Calculated properties

[SCAN] NbWS2Te2 [P-6m2, hexagonal], strained +5.4% in shear between [11-20] and [1-100]: density of states within about 0.2 eV of the Fermi level = 0.582 states/eV per atom
[r²SCAN] W3Mn [R-3m, rhombohedral]: net magnetic moment = 0.48 μB per atom
[PET-MAD-S 1.6 (machine-learned potential)] TiSi4C4Sn [P3m1, trigonal]: formation energy = 0.21 eV per atom
[optB88-vdW] W2SeTe3 [P3m1]: lowest optical phonon at the zone centre (negative if imaginary) = 18.80 cm⁻¹
[PBE+D3(BJ)] HgZnSeTe [R3m, rhombohedral] (remark: without LO-TO splitting): highest zone-center phonon frequency = 176 cm⁻¹
[MACE-MPA-0 (machine-learned potential)] TlPbI2Br [Pmmm, orthorhombic]: volume = 44.8 Å³ per atom
[r²SCAN+rVV10] BST 50/50 [Pmm2, orthorhombic]: volume = 12.3 Å³ per atom
[PBE+U] ErEu2Si4 [Cmcm, orthorhombic]: volume = 22.2 Å³ per atom
[GGA-PBEsol] ordered Ge1.5Si1.5N4 [C2, monoclinic], -1.5% (001) biaxial strain: mean electron effective mass = 0.41 electron masses
[GGA-PBEsol] CoAg2Al3 [P3m1, trigonal], NSP calculation: density of states within about 0.4 eV of the Fermi level = 0.595 states/eV per atom, energy relative to the ferromagnetic start = 29.13 meV per Co atom
[PBE0] Mo2S2SeTe [P3m1], -0.5% biaxial strain in the (0001) plane: calculated band gap = 1.52 eV
[GGA-PBE] ordered W0.5Mo0.5O3, 2D slab, biaxially strained in plane by +3% (remark: doubtful): ionization potential = 8.94 eV
[PET-OMAD-S (machine-learned potential)] ordered HgS0.2Se0.8 [I-4m2, tetragonal]: lowest optical phonon at the zone centre (negative if imaginary) = 13.26 cm⁻¹
[LDA] indium(II) sulfide, 2D slab: ionization potential = 6.61 eV
[AM05] CoNi2Pd2 [R3m], on the lattice of CoNi2Cu2: net magnetic moment = 0.71 μB per atom
[GGA-PBE] hcp rhenium [P63/mmc, hexagonal], at 15 gigapascals: volume = 14.5 Å³ per atom [experiment: Re (P63/mmc) at ambient pressure: volume = 14.71 Å³/atom (diffraction)]